Computed values

- chalcopyrite SnCdP2: PBE0 static dielectric constant ε_0 12.1 [measured: static permittivity = 11.8 (chalcopyrite, 300 K, unpolarized, infrared)]
- zabuyelite (Li2CO3) (C2/c): revPBE static dielectric constant ε_0 5.8 [measured: static permittivity = 4.9 (monoclinic, at 166 kHz)]
- Y3Fe5O12 (Ia-3d): PBEsol+U (remark: on the crystal relaxed again in that, with a U of 3.5 eV on Fe) static dielectric constant ε_0 18.2 [measured: static permittivity = 15 (garnet, microwave frequency)]
- Ti3Nd2BaO10 (No. 11): r2SCAN+D4 (remark: it relaxed far from the starting structure) static dielectric constant ε_0 74.3 [measured: Ti3Nd2BaO10 (phase not stated): static permittivity = 60 (ceramic, at 4.2 GHz)]
- MnNb2O6 (Pbcn): revPBE+D3 (remark: D3 may have made this false) static dielectric constant ε_0 27.6 [measured: static permittivity = 20.9 (ceramic, at 6.8 GHz)]
- LaPO4 (No. 14): revPBE static dielectric constant ε_0 14.8 [measured: static permittivity = 11.1 (ceramic, at microwave frequency)]
- scheelite WSrO4: HSEsol static dielectric constant ε_0 8.8 [measured: static permittivity = 8.6 (powder, microwave permittivity measurement)]
- CuCaP2O7 (No. 14): revPBE static dielectric constant ε_0 9.7 [measured: static permittivity = 7.33 (ceramic, microwave frequency)]
- thortveitite-type Mn2P2O7: revPBE+D3 (remark: D3 may have made this false) static dielectric constant ε_0 11.8 [measured: static permittivity = 7.34 (powder, microwave dielectric measurement)]
- spinel Cr2CdO4: HSE06+D3 static dielectric constant ε_0 9.4
- Ni3(BO3)2 (Pnnm): BLYP static dielectric constant ε_0 10.7
- NbInSr2O6 (No. 14): B3LYP static dielectric constant ε_0 28.0 [measured: NbInSr2O6 (phase not stated): static permittivity = 26 (ceramic, microwave frequency)]